{"formula": "Sr2RhGa", "sg": "R3m", "xc": "GGA-PBEsol", "elastic stiffness c33 [GPa]": 28.18, "elastic stiffness c44 [GPa]": 4.83, "free-carrier plasma energy averaged over all directions [eV]": 3.666, "basal-plane Drude plasma energy ħω_p [eV]": 3.822, "c-axis Drude plasma frequency [eV]": 3.334, "orientation-averaged ρλ product [10⁻¹⁶ Ω m²]": 18.16}
{"formula": "LiLa2AuO2Te2", "sg": "#115", "xc": "r2SCAN0", "calculated direct gap Eg,dir [eV]": 3.099}
{"formula": "Ni2AlSi2", "sg": "#164", "xc": "HSE06", "remark": "without LO-TO splitting", "highest-frequency Γ mode without LO–TO splitting [cm^-1]": 414}
{"formula": "Cs2SrMg2S4", "sg": "C2/m", "xc": "GGA-PBEsol", "electron effective mass [m₀]": 0.29}
{"formula": "LiZrSe2", "sg": "#164", "case": "+1.5% uniaxial strain along [0001]", "xc": "r2SCAN+SOC", "volume per atom [A^3/atom]": 20}
{"formula": "In6P3AsSb2", "sg": "#156", "case": "-1.5% uniaxial strain along [1-100], other dimensions held", "xc": "GGA-PBEsol", "E(ε) − E(0) [meV per atom]": 1.739, "uniaxial tensile stress (negative in compression) [GPa]": -1.362}
{"formula": "Sr3P2", "sg": "#164", "xc": "GGA-PBEsol", "elastic stiffness c33 [GPa]": 35.22, "elastic stiffness c44 [GPa]": 32.31, "ν_VRH": 0.292, "longitudinal wave velocity of the polycrystalline aggregate [km s⁻¹]": 4.182, "polycrystalline transverse sound velocity [km s⁻¹]": 2.265, "Debye temperature derived from elastic moduli [K]": 243.3}
{"formula": "Lu3GaC", "sg": "Pm-3m", "xc": "PBEsol+U", "calculated band gap [eV]": 0.0}
{"formula": "TiTa5Pt2", "sg": "#115", "xc": "r²SCAN", "electronic DOS in a window of about ±0.2 eV centered on the Fermi energy [states/eV per atom]": 0.708}
{"formula": "ordered Cd0.25Zn0.75Se0.25Te0.75", "sg": "#38", "xc": "evGW0@r2SCAN", "calculated band gap [eV]": 2.0}
{"formula": "Rb2LiIrI2Br4", "sg": "#12", "xc": "vdW-DF2", "E_form [eV atom⁻¹]": -1.4}
{"formula": "SrY2F8", "sg": "#12", "case": "-1.5% uniaxial strain along [001], other dimensions held", "xc": "GGA-PBEsol", "lowest zone-center optical phonon frequency (negative if imaginary) [cm^-1]": 14.45, "direction-averaged optical dielectric constant": 2.583, "orientationally averaged refractive index in the long-wavelength limit": 1.607}
{"formula": "SrPd3Au2", "sg": "#191", "xc": "GGA-PBEsol", "volume per atom [A^3/atom]": 19}
{"formula": "RuPb2", "sg": "#140", "case": "at 6 GPa", "xc": "rev-vdW-DF2", "electronic DOS in a window of about ±0.2 eV centered on the Fermi energy [states/eV per atom]": 0.858}
{"formula": "ordered MgSe0.5Te0.5", "sg": "#166", "xc": "optB88-vdW", "lowest zone-center optical phonon frequency (negative if imaginary) [cm^-1]": 77.47}
{"formula": "FeRh2In", "sg": "#123", "case": "at 12 GPa", "xc": "PBEsol+DMFT", "calculated band gap [eV]": 0.0}
{"formula": "PbB2Se2S2", "sg": "C2", "xc": "GGA-PBEsol", "remark": "doubtful", "electron effective mass [m₀]": 0.37}
{"formula": "Na2ClBr", "sg": "P-4m2", "xc": "PET-OMAD-S (machine-learned potential)", "volume per atom [A^3/atom]": 32}
{"formula": "rock-salt CaO", "sg": "Fm-3m", "case": "+1.8% shear strain between [110] and [001]", "xc": "GGA-PBEsol", "remark": "without LO-TO splitting", "highest-frequency Γ mode without LO–TO splitting [cm^-1]": 274, "measured": "unstrained CaO (Fm-3m): highest zone-centre phonon 295 cm⁻¹ (infrared dielectric response)"}
{"formula": "TaZr2C3", "sg": "P4/nmm", "xc": "LDA", "remark": "doubtful: it includes the strain energy of another functional's geometry", "E_form [eV atom⁻¹]": -0.9}
{"formula": "CsRb2Au3As2", "sg": "R-3m", "xc": "GGA-PBEsol", "E_form [eV atom⁻¹]": -0.5}
{"formula": "Nb4Co4Ga2BiSb", "sg": "#82", "xc": "GGA-PBEsol", "remark": "doubtful", "electron effective mass [m₀]": 0.29}
{"formula": "Zr3N2", "sg": "#166", "xc": "GGA-PBEsol", "remark": "without LO-TO splitting", "highest-frequency Γ mode without LO–TO splitting [cm^-1]": 491}
{"formula": "TaWTi", "sg": "Amm2", "xc": "GGA-PBEsol", "K0 [GPa]": 204}
{"formula": "K2Al2P2S", "sg": "C2/m", "xc": "GGA-PBEsol", "polycrystalline transverse sound velocity [km s⁻¹]": 3.102, "Debye temperature derived from elastic moduli [K]": 355.2}
{"formula": "CaAg2SiSe2S2", "sg": "#5", "xc": "optB86b-vdW", "volume per atom [A^3/atom]": 22}
{"formula": "BaSrLaRuO6", "sg": "R3", "case": "+3% uniaxial strain along [11-20]", "xc": "PBEsol+DMFT", "remark": "not the ground state", "maximum long-time d-shell magnetic moment in the paramagnetic phase [Bohr magnetons]": 2.401, "maximum instantaneous local moment of a d shell [Bohr magnetons]": 2.710}
{"formula": "ordered Cd0.25Zn0.75Se0.75Te0.25", "sg": "#160", "xc": "SevenNet-l3i5 (machine-learned potential)", "E_form [eV atom⁻¹]": -0.6}
{"formula": "Na2LaTlI6", "sg": "R3", "xc": "vdW-DF", "volume per atom [A^3/atom]": 46}
{"formula": "Ra2ZrSnO6", "sg": "#225", "case": "+1% biaxial strain in the (001) plane", "xc": "r²SCAN", "calculated direct gap Eg,dir [eV]": 4.294}
{"formula": "La4Y4BiSb3", "sg": "#107", "xc": "PET-MAD-S 1.6 (machine-learned potential)", "polycrystalline shear modulus in the Voigt-Reuss-Hill approximation [GPa]": 26.74, "E_VRH [GPa]": 68.42, "highest Γ-point phonon frequency of the simulation cell [cm^-1]": 175.8, "enthalpy of mixing ΔH_mix from the P4/nmm end members LaYBi and LaYSb [meV per atom]": 1.487, "ν_VRH": 0.279, "longitudinal wave velocity of the polycrystalline aggregate [km s⁻¹]": 3.654}
{"formula": "ScCuOSe", "sg": "P4/nmm", "case": "on the lattice of ScCuOS", "xc": "r²SCAN", "mean NN distance [Å]": 2.260, "average distance from the Se site to its 4 nearest neighbors [Å]": 2.441}